First-principles data

Compound; Symmetry; experiment; Functional; V/N [Å³/atom]
MnWSiS6; Pc; -; r2SCAN+rVV10; 23.0
Y3CuO5; C2/m; -; r2SCAN meta-GGA; 15.6
strontium dicarbide; R-3m; SrC2 (I4/mmm): volume = 19.09 Å³/atom (diffraction); r2SCAN meta-GGA; 16.5
CaCdVO3Te; P2_1; -; r2SCAN meta-GGA; 20.5